Experimentally, unstrained Ba0.5Sr0.5TiO3 (alloy, Pm-3m) has a static permittivity of 1994 (ceramic, 298 K, at 100 MHz).
Q: What does PBEsol give for BaSrTi2O6 in R3m, rhombohedral (+2% isotropic strain within the (0001) plane) (remark: doubtful)?
A: The low-frequency dielectric constant is 99.

Q: What does PBEsol give for Rb4HCl3 in P4/mmm, tetragonal ((100) plane strained biaxially by -1.5%, remaining dimensions unchanged)?
A: The low-frequency dielectric constant is 8.

In experiments on unstrained ZrSiO4 (tetragonal, I41/amd), the static permittivity is 12.
Q: What does PBEsol give for scheelite-type ZrSiO4 (-1% isotropic strain within the (100) plane)?
A: The low-frequency dielectric constant is 16.

Experiment gives ZrO2 (phase not stated) a static permittivity of 25 (gate dielectric).
Q: What does r²SCAN give for anatase-type ZrO2 in I41/amd (+1% biaxial strain in the (001) plane)?
A: The low-frequency dielectric constant is 16.

In experiments on SiO2 (phase not stated) at ambient pressure, the static permittivity is 3.9.
Q: What does PBEsol give for stishovite (SiO2) in P42/mnm (at 2 GPa)?
A: The low-frequency dielectric constant is 10.

Task: estimate the PBEsol result for Rb4HgP2 in R-3m, rhombohedral (remark: doubtful).
Answer: low-frequency dielectric constant 9

Task: estimate the PBEsol result for KLiTe in P4/nmm, tetragonal ((001) plane strained biaxially by +3%, remaining dimensions unchanged).
Answer: low-frequency dielectric constant 10

Task: estimate the PBE result for Ba2AgInO4 in P4/mmm, tetragonal.
Answer: low-frequency dielectric constant 31

Task: estimate the PBEsol result for PbBi2TiO6 in R3, rhombohedral.
Answer: low-frequency dielectric constant 42

In experiments on Hf0.5Zr0.5O2 (ferroelectric orthorhombic, Pca21), the static permittivity is 40 (film, 10 nm, C-V measurement).
Q: What does PBEsol give for HfZrO4 in P2_1/m, monoclinic (lattice fixed to that of HfTiO4)?
A: The low-frequency dielectric constant is 7.

Experiment gives unstrained MgF2 (P42/mnm) a static permittivity of 5.1.
Q: What does PBE give for rutile MgF2 in P42/mnm (-0.8% uniaxial strain along [110])?
A: The low-frequency dielectric constant is 5.

Task: estimate the PBE result for CdZnS2 in P-4m2, tetragonal (+1% isotropic strain within the (110) plane) (remark: doubtful).
Answer: low-frequency dielectric constant 10